Calculated properties

Compound & Symmetry & System & Functional & Remark & Result & experimental value \\
\hline
Hf2Mn3Ir & R-3m & spins 120° order & LDA & - & density of states N(E) averaged over approximately EF ± 0.2 eV 1.264 states/eV per atom; maximum spin magnetic moment on a single atom 0.565 μ_B & - \\
V2Ta2Mo3 & C2/m & at the lattice parameters of V2W2Mo3 & r²SCAN & - & density of states N(E) averaged over approximately EF ± 0.2 eV 0.757 states/eV per atom & - \\
Pt3PdGe4 & Pm & - & OFR2 & - & density of states N(E) averaged over approximately EF ± 0.2 eV 0.261 states/eV per atom & - \\
Pd8Al & I4/mmm & under 3 GPa pressure & EAM (force field) & - & volume per atom 15 Å³/atom & - \\
AlTeS & P21/c & - & PET-OMat-S (machine-learned potential) & - & volume per atom 24 Å³/atom & - \\
BaYFe4P4 & P4/mmm & under 3 GPa pressure & HSE06 & - & volume per atom 15 Å³/atom & - \\
Ag & Fm-3m & +1.5% (111) biaxial strain & HSE06 & doubtful: the k-mesh, or the interpolation on it, may be too coarse & E_strained − E_unstrained 0.898 meV per atom; half-trace of the in-plane stress tensor (compression negative) 1.193 GPa & - \\
CdSnSi2O6 & R-3 & - & HSE06 & - & theoretical minimum vertical band gap 2.458 eV; mh* (harmonic average over directions) 0.733 m0 & - \\
MgNbNi2 & Fm-3m & - & PBEsol & - & lowest optical-branch frequency at the BZ center (negative for an imaginary mode) 102.0 1/cm & - \\
Mn8Ge & I4/mmm & - & HSE06 & - & theoretical Eg 0.0 eV & - \\
B2 NiMn & Pm-3m & under uniaxial strain of +2% in the [001] direction & PBEsol & - & volume per atom 12 Å³/atom & unstrained NiMn (Pm-3m): volume = 13.23 Å³/atom (diffraction) \\
HfZrSbAs & P-3m1 & - & r²SCAN & - & volume per atom 22 Å³/atom & - \\
ZrTi3Ni4In2Sb2 & C2 & - & HSE06 & - & formation energy per atom -0.6 eV atom⁻¹ & - \\
Al3B5P5As3 & P3m1 & - & PBEsol & - & volume per atom 15 Å³/atom & - \\
Ca3SiO & Pm-3m & - & SCAN & - & volume per atom 21 Å³/atom & Ca3SiO (Pnma): volume = 20.98 Å³/atom (diffraction) \\
VNb3C2N2 & P3m1 & - & PBEsol & - & volume per atom 10 Å³/atom & - \\